Calculations on CaSrS2O8 (R-3, no. 148) with HSE06 yield an electron band mass of 0.48 m₀.

With PET-OMat-S (machine-learned potential), we obtain for intermetallic Hf2W7 (P-3m1, no. 164) a heat of formation of 0.0 eV per atom.

With PBEsol, we obtain for intermetallic Ag4Au5Zn (P2/m, no. 10) (under uniaxial strain of +0.5% in the [100] direction) a density of states N(E) averaged over approximately E_F ± 0.2 eV of 0.282 states/eV per atom, a strain energy E_s of 0.141 meV atom⁻¹ and a uniaxial tensile stress (negative in compression) of 0.591 GPa.

Calculations on tungsten hafnium sulfide (WHfS4) (Cmm2, no. 35) with optB88-vdW yield a calculated band-gap energy of 0.0 eV.

Calculations on lead zirconium tin oxide (Pb2ZrSnO6) (Pmm2, no. 25) (biaxial ε_∥ = +2%, (001) plane) with HSE06 yield a calculated band-gap energy of 3.9 eV.

Calculations on Hg2Zn2STe3 (R3m) with HSE06 yield a calculated minimum direct energy gap of 0.407 eV.

Calculations on manganese platinum selenide (MnPtSe4) (C2/m, no. 12) with rev-vdW-DF2 yield an atomic volume of 20 A^3/atom.

Calculations on Pd4Fr8SbP3 (Imm2, no. 44) with r²SCAN yield a heat of formation of -0.4 eV per atom.

With r²SCAN, we obtain for NaSeO2F (P2_1/m, no. 11) a mass density of 3.438 g/cm³, an average nearest-neighbor distance of 1.831 Å, a cell parameter a of 3.676 Å, a b of 5.773 Å, a c-axis length of 6.971 Å and an interaxial angle β in the conventional cell of 92.73 deg.

With PBEsol, we obtain for Li2YbYF8 (I-4) a mass density of 5.135 g/cm³, an average nearest-neighbor distance of 1.944 Å, a cell parameter a of 5.127 Å, a c-axis length of 10.53 Å and an average Y-site bond length (8 nearest neighbors) of 2.259 Å.

Calculations on GdPd2In3 (P6/mmm) with rVV10+U yield a density of states N(E) averaged over approximately E_F ± 0.2 eV of 0.432 states/eV per atom, a spin polarisation near the Fermi level of -5.32 % and a largest atomic spin magnetic moment of 6.936 μB.

With r²SCAN+D3(BJ), we obtain for CFN (Imm2, no. 44) (at 2 GPa) an electron band mass of 0.78 m₀.

Calculations on gold cadmium antimonide (AuCdSb) (P2_13, no. 198) with HSE06 (remark: doubtful: it includes the strain energy of another functional's geometry) yield a heat of formation of 0.0 eV per atom.

Calculations on manganese indium germanide (Mn2InGe) (P4/mmm, no. 123) with PBEsol+SOC yield a density of states N(E) averaged over approximately E_F ± 0.2 eV of 0.608 states/eV per atom, a largest atomic spin magnetic moment of 1.950 μB and a largest single-atom μ_orb (magnitude) of 0.023 μB.

With rVV10, we obtain for niobium tungsten molybdenum selenide (NbWMoSe6) (P3m1, no. 156) a calculated band-gap energy of 0.0 eV.

With PBEsol, we obtain for intermetallic CoNi5 (C2/m, no. 12) (biaxial ε_∥ = -2%, (001) plane) a longest Ni–X distance (X = first-shell neighbor) of 2.455 Å and a lattice strain Δd/d_0 of the (001) planes of 1.174 %.

Calculations on Mg4CsSbAs2 (P4/mmm, no. 123) with PBEsol (remark: doubtful) yield a static dielectric constant κ of 15.

Calculations on intermetallic PtAg3 (I4/mmm, no. 139) with HSE06 yield an atomic volume of 17 A^3/atom.

With r²SCAN+D3(BJ), we obtain for manganese platinum oxide (MnPtO4) (C2/m, no. 12) a largest atomic spin magnetic moment of 2.977 μB.

With r²SCAN+rVV10, we obtain for hafnium molybdenum selenide (HfMoSe4) (P-3m1, no. 164) an atomic volume of 23 A^3/atom.

With PBEsol, we obtain for cobalt nickel vanadium sulfide (Co4NiVS8) (R3m, no. 160) (biaxial ε_∥ = +2%, (0001) plane) a total magnetic moment per atom of 0.1 μ_B/atom.

Calculations on HfWMn4 (F-43m) (+4.5% uniaxial strain along [111], other dimensions held) with OFR2 (remark: doubtful: the average over energy may be far from the value at the Fermi level itself, and can even change the other way) yield a density of states N(E) averaged over approximately E_F ± 0.2 eV of 1.628 states/eV per atom.

With HSE06, we obtain for magnesium zinc oxide (MgZnO2) (C2/m, no. 12) a calculated minimum direct energy gap of 4.059 eV. In experiments on MgZnO2 (alloy, P63mc), the band gap is 4.5 eV (film).

With PBEsol, we obtain for intermetallic Hf2VRu (P4/mmm, no. 123) (with the lattice vectors of Hf2TaRu) an elastic Debye temperature θ_D of 300.8 K.

With PET-OMat-S (machine-learned potential), we obtain for BeCd3S2Te2 (Pm, no. 6) (biaxial ε_∥ = +0.75%, (001) plane) an atomic volume of 28 A^3/atom.

Calculations on GdCoPbSi2 (Aem2) (at 5 GPa) with PBEsol yield an atomic volume of 18 A^3/atom.

With LDA, we obtain for C8H5FN2O6 (P-1, no. 2) (remark: doubtful: it includes the strain energy of another functional's geometry) a heat of formation of -0.4 eV per atom.

Calculations on Sc3CrN4 (P2/c) (on the lattice of Sc3MoN4) with PBEsol yield a density of states N(E) averaged over approximately E_F ± 0.4 eV of 0.236 states/eV per atom, a spin polarisation near the Fermi level of 60.46 % and a largest atomic spin magnetic moment of 2.439 μB.

With LDA, we obtain for tin telluride (Sn2Te3) (R-3m, no. 166) (remark: doubtful: it includes the strain energy of another functional's geometry) a heat of formation of -0.1 eV per atom.

Calculations on CuRuTi2 (P4/mmm) with PBEsol yield an atomic volume of 14 A^3/atom.

Calculations on Cs2SnCl3Br (I4mm) with DD-PBE0 (remark: doubtful: differences from other cells or methods may come from unequal k-meshes, smearings or other settings) yield a calculated minimum direct energy gap of 3.006 eV.

Calculations on C3H12GaN (R3m) (at 8 GPa) with HSE06+BSE yield a binding energy of the first direct exciton of 1.221 eV, a first bright exciton energy E_X of 5.673 eV and a refractive index at 589 nm including excitonic effects of 1.866.